SevenNet-l3i5 (machine-learned potential) predicts that RbKNiF6 (space group No. 216) has a modulus of rigidity (Hill average) of 5.85 GPa, a modulus of elasticity (Hill average) of 15.90 GPa, a highest zone-center phonon frequency of the computed cell of 512.5 cm⁻¹ and an E_mix (ref. K2NiF6 and Rb2NiF6, both Fm-3m) of 3.666 meV atom⁻¹.
LDA gives AuBr (space group No. 138) a theoretical largest eigenvalue gap in the neighborhood of the Fermi level of 1.355 eV and a theoretical energy of the lowest unoccupied state relative to the highest occupied state of 1.355 eV.
PBEsol predicts that In2Te5 (space group No. 87) has a m_e* of 0.30 m_0.
LDA gives the (11-20) surface of CuPt-ordered GaAlAs2 (space group R3m) (10.0 Å film) an electron affinity χ of 4.64 eV.
PBEsol predicts that the Pd_Ir defect (site 1 of 2) in HfTiIr2Si4 (space group No. 6) (1 in 8) has a substitutional energy of -0.07 eV.
vdW-DF gives Na3LiS4 (space group No. 187) an orientationally averaged effective hole mass (harmonic average) of 0.946 m_0.
HSE06+D3(BJ) gives Zn substituting for Al (site 1 of 2) in Al2TaNbO8 (space group Cm) (1 in 6) a theoretical largest eigenvalue gap in the neighborhood of the Fermi level of 3.965 eV, a theoretical energy of the lowest unoccupied state relative to the highest occupied state of 1.165 eV, a total magnetic moment per cell of 1 μB and a maximum atom-resolved spin moment of 0.407 μB.
PW91 gives the (010) facet of Nb2AsP (space group No. 44) (6.9 Å film) a workfunction of 4.71 eV.
PBEsol predicts that the (11-20) surface of TaNbCN (space group R3m) (6.3 Å film) has a workfunction of 3.95 eV.
PBE gives the Nb_Ti defect in FeB-type TiSi (space group No. 62) (12.5% Nb) (remark: doubtful: the average over energy may be far from the value at the Fermi level itself, and can even change the other way) an average DOS within approximately ±0.4 eV of the Fermi level of 0.432 states/eV per atom.
PET-OMAD-S (machine-learned potential) predicts that the (010) facet of V2O5 (space group No. 59) (11.6 Å film) has a surface energy of 0.67 J/m2.
PBEsol gives InBPSb (space group No. 156) a Debye temperature (elastic) of 352.9 K.
PBE predicts that a (110) slab of LaAu (about 10 Å thick, with Y for the outermost La) has a workfunction of 2.77 eV.
r²SCAN gives the C_P defect in In4SbP3 (space group No. 215) (1 in 12) a theoretical largest eigenvalue gap in the neighborhood of the Fermi level of 0.220 eV and a theoretical energy of the lowest unoccupied state relative to the highest occupied state of 0.000 eV.
SCAN gives the (110) facet of rock-salt SnSe (8.4 Å film) a theoretical energy gap of 0.84 eV. Experiment gives bulk SnSe (orthorhombic alpha-SnSe, Pnma) a band gap of 0.96 eV (single crystal, 300 K).
PBEsol predicts that the S_N defect in cubic ScN (1 in 16) has an average DOS within approximately ±0.4 eV of the Fermi level of 0.072 states/eV per atom.